Simulation summary

1. IrRh (R-3m): HISS+SOC calculated bandgap 0.00 eV
2. Cs$_{3}$AgTe (P6$_{3}$/m): HSE12s calculated bandgap 0.00 eV
3. TaV$_{2}$C (P6$_{3}$/mmc): HSE06 calculated bandgap 0.00 eV
4. CSe (Pnma), at 0.5 GPa: vdW-DF2 (remark: doubtful: the cell may not be fully relaxed) calculated bandgap 2.38 eV
5. Ti$_{3}$S (R$\bar{3}$c): LDA calculated bandgap 0.00 eV [lab value: Ti3S (phase not stated): band gap 0 eV (metallic, no gap)]
6. LaScS$_{2}$ (R$\bar{3}$m), using the LaYS$_{2}$ cell parameters: PBEsol+SOC calculated bandgap 0.00 eV
7. HfZrC (Pmn2$_{1}$), using the HfTiC cell parameters: HSE06 calculated bandgap 0.00 eV
8. K$_{2}$ZrCl$_{2}$I$_{4}$ (C2/m): PBE0 calculated bandgap 3.45 eV
9. 27R-carborundum, +0.8% (0001) biaxial strain: TASK calculated bandgap 2.70 eV [lab value: unstrained SiC (8-layer polytype, P63mc): band gap 2.8 eV (optical)]
10. LaCu$_{4}$Pd (F$\bar{4}$3m): PBEsol calculated bandgap 0.00 eV
11. anhydrite (anhydrous calcium sulfate) (Cmcm): HSE06 calculated bandgap 8.09 eV
12. CaNiZn (Imma): r2SCAN+rVV10 calculated bandgap 0.00 eV
13. CdZn4S2Te3 (R3m), -0.8% biaxial strain in the (10-10) plane: PBEsol calculated bandgap 0.39 eV
14. Ag$_{2}$GeSiSe$_{4}$ (Fmm2): HSE06 calculated bandgap 1.38 eV
15. ZnIn$_{4}$As$_{4}$S (R3m), using the ZnIn$_{4}$P$_{4}$S cell parameters: HSE12s calculated bandgap 0.88 eV
16. ScCu2GaO4 (P-3m1): PBEsol calculated bandgap 1.05 eV
17. chalcopyrite silver aluminium diselenide (I$\bar{4}$2d): HSE06 calculated bandgap 2.33 eV [lab value: band gap 2.55 eV (chalcopyrite)]
18. Ba$_{2}$LuAuO$_{6}$ (Fm$\bar{3}$m): HISS calculated bandgap 3.90 eV
19. pyrite-type GeN$_{2}$ (Pa$\bar{3}$), under an applied pressure of 5 GPa: HSE06 calculated bandgap 4.06 eV
20. InGaTe (P3m1), uniaxial [0001] strain of -1%: HSE06 calculated bandgap 0.00 eV
21. Sn$_{2}$SSe$_{2}$Te (P3m1): LAK calculated bandgap 0.00 eV
22. KNaTa$_{2}$O$_{6}$ (Fm$\bar{3}$m), -4.5% (001) biaxial strain: HSE06 calculated bandgap 3.76 eV
23. Sr$_{2}$PtRh$_{3}$ (R$\bar{3}$m): rev-vdW-DF2 calculated bandgap 0.00 eV
24. Sc2HfSe4 (Cmmm): HSE06 calculated bandgap 0.00 eV